First-principles data

We ran GW (G₀W₀@HSE06) on ordered Si<sub>0.2</sub>Ge<sub>0.8</sub> [R-3m] (at 4.5 GPa) and found that its calculated min. direct gap is 1.399 eV. Measurements on Si0.2Ge0.8 (hexagonal (lonsdaleite, 2H) random alloy, P63/mmc) find a band gap of 0.57 eV (nanostructure, 4 K, photoluminescence).

When cadmium metagermanate perovskite [Pnma] is calculated with MACE-MPA-0 (machine-learned potential), the E<sub>form</sub> is -1.49 eV per atom.

We ran LDA on Cr<sub>4</sub>MoN<sub>3</sub> [P6<sub>3</sub>/mmc] and found that its total magnetic moment per atom is 0.00 μB/atom.

We ran HSE06 on SrFeCr<sub>2</sub>O<sub>8</sub> [P-3m1] (+2% uniaxial strain along [11-20], other dimensions held) and found that its total magnetic moment per atom is 0.33 μB/atom.

We ran rVV10 on C<sub>30</sub>H<sub>15</sub>IN<sub>9</sub> [P1] (at 2 GPa) and found that its total magnetic moment per atom is 0.00 μB/atom.

We ran AM05 on WCr<sub>2</sub>PtC [P4/mmm] (+1% biaxial strain in the (001) plane, other dimensions held) and found that its density of states N(E) averaged over approximately E<sub>F</sub> ± 0.4 eV is 0.971 states/eV per atom and its largest on-site spin moment is 1.249 μB.

We ran r²SCAN on Tl3SeO4F [I4/mcm] and found that its E<sub>form</sub> is -1.14 eV per atom.

We ran optB86b-vdW on LaGaH6 [R-3m] and found that its V/N is 9.3 Å³ per atom.